{"formula": "KAg2PS4", "sg": "I-42m", "case": "under 4 GPa pressure", "experiment": "KAg2PS4 (I-42m) at ambient pressure: optical gap = 2.92 eV (at an unstated temperature, from a Tauc plot)", "xc": "PBEsol+D3", "calculated E_gap [eV]": 0.91}
{"formula": "SnGeO4", "sg": "P2/c", "xc": "GGA-PBE", "lattice constant a [Å]": 4.617, "b lattice parameter [Å]": 5.600, "cell parameter along the c axis [Å]": 5.063, "ρ [g/cm3]": 6.484, "average nearest-neighbour interatomic distance [Å]": 1.932, "cell angle beta (conventional cell) [°]": 92.61}
{"formula": "CdHg2Te3", "sg": "C2", "case": "+1.5% [100] uniaxial strain, lateral dimensions fixed", "xc": "GGA-PBEsol", "mh* (harmonic average over directions) [m_0]": 0.524, "E_strain [meV per atom]": 1.046, "σ (uniaxial, tension positive) [GPa]": 0.720}
{"formula": "LuCuSn", "sg": "P63mc", "case": "+0.8% biaxial strain in the (10-10) plane", "xc": "GGA-PBEsol", "atomic volume [Å3/atom]": 20.1}
{"formula": "W3MoS6Se2", "sg": "P3m1", "case": "+3% [11-20] uniaxial strain, lateral dimensions fixed", "xc": "optB88-vdW", "mh* (harmonic average over directions) [m_0]": 0.765, "E_strain [meV per atom]": 10.95, "σ (uniaxial, tension positive) [GPa]": 5.924}
{"formula": "BiInH6", "sg": "I4/mmm", "xc": "GGA-PBEsol", "atomic volume [Å3/atom]": 16.0}
{"formula": "LaYScAlO6", "sg": "I-4", "xc": "GGA-PBEsol", "ρ [g/cm3]": 5.737, "average nearest-neighbour interatomic distance [Å]": 2.006, "lattice constant a [Å]": 5.434, "cell parameter along the c axis [Å]": 7.759, "average distance from the Y site to its 8 nearest neighbors [Å]": 2.516}
{"formula": "AlBAs2", "sg": "R3m", "case": "uniaxial strain ∥ [1-100]: +2.4%", "xc": "GGA-PBEsol", "calculated minimum vertical band gap [eV]": 0.359}
{"formula": "alpha-quartz silica", "case": "uniaxial strain ∥ [0001]: +1%", "experiment": "unstrained SiO2 (quartz, P3121): a = 4.9, c = 5.39 Å; unstrained SiO2 (β-quartz (low-temperature, trigonal), P3121): density = 2.65 g/cm³ (298 K)", "xc": "GGA-PBEsol", "lattice constant a [Å]": 4.953, "cell parameter along the c axis [Å]": 5.507, "ρ [g/cm3]": 2.558, "average nearest-neighbour interatomic distance [Å]": 1.621, "minimum first-shell distance around O [Å]": 1.621, "first-shell O bond distance (max.) [Å]": 1.625}
{"formula": "Sb2Te3 (antimony telluride)", "case": "two-dimensional crystal", "xc": "GGA-PBEsol", "average in-plane Young's modulus of the sheet [N/m]": 58.37}
{"formula": "Ag5Cl4Br", "sg": "C2/m", "case": "(001)-plane biaxial strain: -1.5%", "xc": "GGA-PBEsol", "atomic volume [Å3/atom]": 20.6}
{"formula": "α-sodium disulfide", "case": "under 0.5 GPa pressure", "xc": "GGA-PBE", "remark": "doubtful", "lowest optical-branch frequency at the BZ center (negative for an imaginary mode) [cm⁻¹]": 64.86}
{"formula": "WPt6Al6", "sg": "Cm", "case": "(001)-plane biaxial strain: -1%", "xc": "GGA-PBEsol", "DOS within ~0.4 eV of EF [states/eV per atom]": 0.409, "E_strain [meV per atom]": 2.252, "mean in-plane stress σ∥ (positive = tensile) [GPa]": -2.064}
{"formula": "Pt3Hg", "sg": "Pm-3m", "xc": "SCAN", "atomic volume [Å3/atom]": 16.0}
{"formula": "MgZnO2", "sg": "R3m", "case": "(0001)-plane biaxial strain: -1.2%", "xc": "r²SCAN+D3(BJ)-ATM", "remark": "without LO-TO splitting", "highest optical phonon frequency at Γ [cm⁻¹]": 571}
{"formula": "WSTe", "sg": "P-6m2", "xc": "vdW-DF-C09", "remark": "doubtful: it includes the strain energy of another functional's geometry", "E_form [eV/atom]": -0.50}